Crystal, Symmetry, Case, Method, Remark, Result, expt.
Sn3S2Se4, -, sheet, LAK, -, conduction band minimum below the vacuum level 4.93 eV, -
ScCoGa3, Pm-3m, "neutral Sc_Ga defect (14-fold site), 30-atom host supercell, chemical potentials taken from the elemental phases", r2SCAN meta-GGA, -, defect formation energy -0.29 eV, -
stishovite (SiO2), -, -, GW (G0W0@HSE06), -, calculated band gap Eg 9.09 eV, "optical gap = 8.75 eV (single crystal, 290 K, optical absorption threshold)"
kotulskite (PdTe), P63/mmc, "Ru substituting for Pd, 1 in 16", r2SCAN meta-GGA, -, "lattice parameter a 4.167 Å; c 5.747 Å; ⟨dNN⟩ (dopant site, 8-fold coordination) 2.766 Å; relative change in volume per atom -0.587 %", -
BaSn2F5I, Pmma, "neutral V_Ba defect, 36-atom host supercell", HSE06 hybrid DFT, -, calculated max. energy gap near EF 3.409 eV; calculated E_LUMO − E_HOMO 0.000 eV, -
Ba2Rh (100), P4_2/mnm, slab thickness = 10.7 Å, r2SCAN meta-GGA, -, mean density of states in a window of roughly ±0.2 eV centred on EF 0.905 states/eV per atom, -
Ba4Ca5Se3Te6, C2, -, rev-vdW-DF2, doubtful: it includes the strain energy of another functional's geometry, energy relative to the composition-weighted average of Ca3SeTe2 and Ba3SeTe2 in their P-3m1 forms 56.68 meV per atom, -
Y4N2Te3 (010), C2/m, slab thickness = 6.1 Å, HSEsol, -, calculated smallest valence-to-conduction band gap at the same k-point 1.225 eV, -